Ta2VTiSi4 (Pmm2) by r²SCAN => near-Fermi-level density of states (DOS, window half-width ≈ 0.2 eV) 0.398 states/eV per atom
trigonal ClISc$_{2}$Te$_{2}$ (P3m1) by optB88-vdW => harmonic average of the effective mass of holes over crystal directions 0.658 m_e
wurtzite CdS (P63mc), -1.2% biaxial strain in the (11-20) plane by PBEsol => cell volume per atom 24.6 Å^3/atom [experiment: unstrained CdS (P63mc): volume = 25.12 Å³/atom (diffraction)]
orthorhombic Ga$_{2}$In$_{2}$P$_{3}$Sb (Cmm2) by PBEsol => formation energy per atom -0.18 eV per atom
hexagonal Cu$_{2}$NiSe$_{3}$ (P$\bar{6}$m2), at p = 3 GPa by r²SCAN => near-Fermi-level density of states (DOS, window half-width ≈ 0.4 eV) 0.563 states/eV per atom, spin polarization P close to the Fermi level -35.57 %, largest on-site spin moment 0.739 μB
monoclinic Al$_{6}$AsP$_{3}$Sb$_{2}$ (Pm) by SevenNet-0 (machine-learned potential) => formation energy per atom -0.42 eV per atom
tetragonal As$_{2}$Ga$_{2}$InSb (I$\bar{4}$m2), shear strain of +1.2% between the [110] and [001] directions by PBEsol => min. optical phonon freq. at Γ (imag. as negative) 53.10 cm^-1
hexagonal Co$_{5}$Pd (P$\bar{6}$m2) by PBE => cell volume per atom 11.7 Å^3/atom
monoclinic LiPSe$_{2}$ (Cc) by r²SCAN (remark: doubtful: it includes the strain energy of another functional's geometry) => formation energy per atom -0.60 eV per atom
HgMg3S3Se (P3m1) by MACE-MPA-0 (machine-learned potential) => min. optical phonon freq. at Γ (imag. as negative) 32.17 cm^-1
hexagonal Ge$_{2}$MoTi (P$\bar{6}$m2), (0001)-plane biaxial strain: +2.4% by SevenNet-l3i5 (machine-learned potential) => cell volume per atom 16.6 Å^3/atom
GeV4C4Sn (P3m1) by AM05 (remark: doubtful) => near-Fermi-level density of states (DOS, window half-width ≈ 0.2 eV) 0.473 states/eV per atom
orthorhombic CuO$_{3}$PbSr (Imm2) by LDA => cell volume per atom 14.0 Å^3/atom
hexagonal B$_{5}$GaN$_{6}$ (P$\bar{6}$2m), (11$\bar{2}$0) in-plane biaxial strain of -2.4%, no out-of-plane cell relaxation by r²SCAN+D3(BJ) => harmonic average of the effective mass of holes over crystal directions 0.979 m_e, strain energy 15.71 meV/atom, mean biaxial stress (tension positive) -10.94 GPa
GeSb2S4, sheet, on the lattice of GeSb2Se4 by vdW-DF2 (remark: doubtful) => work function 6.63 eV
Pb2AlTaO6 (P4/mmm) by LDA => calculated bandgap energy 1.34 eV